Simulation summary

zinc-blende InP (space group F-43m) | GFN1-xTB (tight binding) | volume: 26.7 Å³ per atom [expt.: volume 25.03 Å³/atom (diffraction)]
Pb1 S1 Se1 Zn1 (space group P3m1, no. 156), bismuth substitutional on lead (4-fold site), 1 out of 8 | r²SCAN (remark: doubtful: the moment doesn't fit the electron count, so bands are partly filled on this k-mesh) | theoretical gap between filled and empty levels: 0.000 eV
Al2 Cu3 Ni3 (space group P-4m2, no. 115), neutral vacancy on the aluminum sublattice, 32-atom simulation cell | PBEsol | density of states within about 0.4 eV of the Fermi level: 0.412 states/eV per atom
Al1 As3 Ga2(11-20) surface (space group P3m1, no. 156), slab thickness = 6.0 Å | LDA | ionization potential: 5.23 eV
O8 Ti1 Zr3 (space group I-42m, no. 121), neutral titanium self-interstitial, 24-atom supercell, elemental reference states | SevenNet-l3i5 (machine-learned potential) | formation energy: 1.27 eV
N2 Nb1 Ta1 (space group Imm2, no. 44) | LDA | formation energy: -1.54 eV per atom
Al2 Ga1 In1 N4 (space group Pmm2, no. 25), neutral gallium self-interstitial, 32-atom simulation cell | PBE | theoretical widest gap near the Fermi level: 1.180 eV | theoretical gap between filled and empty levels: 0.000 eV
Al1 As1 In1 P1(11-20) surface (space group R3m, no. 160), slab thickness = 8.2 Å | PBEsol | surface energy: 0.68 J/m²
H1 I1 Li2 O1(001) surface (space group Pnma, no. 62), slab thickness = 13.0 Å | PBEsol | ionization potential: 5.84 eV
WMo3N4 (space group P-3m1), B substituting for N (next to 3 Mo and 3 W), 1 in 16 | PET-OMat-S (machine-learned potential) | substitution energy: 0.20 eV
As2 Ca1 Ga1 Li1(11-20) surface (space group P3m1, no. 156), slab thickness = 8.3 Å | HSE06 | electron affinity: 3.20 eV
zinc-blende GaSb (space group F-43m), neutral Sb vacancy, 32-atom cell | PBEsol | mean outward shift of the defect site's first shell of neighbours: -0.352 Å | largest shift of a host atom: 0.352 Å
Al3 As1 Ga1 P3 (space group Cm, no. 8), neutral vacancy on the phosphorus sublattice (next to 2 Al and 2 Ga), biaxially strained by -1% in the (001) plane (ordered-cell indices), supercell of 32 atoms, chemical potentials of the pure elements | LDA (remark: doubtful: it includes the strain energy of another functional's geometry) | formation energy: 3.75 eV
Ni (space group Fm-3m), (110) surface, 7.3 Å film | PBEsol | net magnetic moment: 0.68 μB per atom
Hf1 Mn2 (space group P63/mmc, no. 194) | SevenNet-0 (machine-learned potential) | formation energy: -0.27 eV per atom [expt.: formation enthalpy -61 kJ/mol (give or take 0.021, by direct synthesis calorimetry)]
Al1 As4 Ga2 In1 (space group R3m, no. 160) | PBE | lattice constant a: 4.140 Å | lattice constant c: 40.63 Å
O4 Ti1 V1 (space group Cmmm, no. 65) | PBEsol | volume: 10.0 Å³ per atom
Y2BiNbO7 (space group Imma) | PW91 | formation energy: -2.86 eV per atom
PtNiGeSi (space group Pmn21), (100) surface, 3.5 Å film | PBEsol | surface energy: 1.37 J/m²
Mo1 Te4 W1 (space group Cm, no. 8), ultrathin sheet, layer number N = 1 | r²SCAN+rVV10 (remark: doubtful: it includes the strain energy of another functional's geometry) | formation energy: -0.11 eV per atom
Al1 O4 Sc1 Zn1 (space group Imma, no. 74), neutral aluminum-on-scandium antisite defect, 28-atom supercell, elemental reference states | PET-OMat-S (machine-learned potential) | formation energy: 0.93 eV
3R-WS2 (space group R3m), sheet, 4 layers | vdW-DF (remark: doubtful) | ionization potential: 5.30 eV [expt.: WS2 (R3m): ionisation energy 5.74 eV (film, 1 layer)]
Al5 As1 P4(100) surface (space group I-4, no. 82), slab thickness = 4.4 Å | revPBE (remark: doubtful: it includes the strain energy of another functional's geometry) | surface energy: 1.00 J/m²
C2 Mo1 W1(11-20) surface (space group P-6m2, no. 187), slab thickness = 8.7 Å | r²SCAN | mean distance to the nearest neighbour: 2.129 Å | distance between the film's outermost nuclei: 7.111 Å | shortest distance between two atoms: 2.031 Å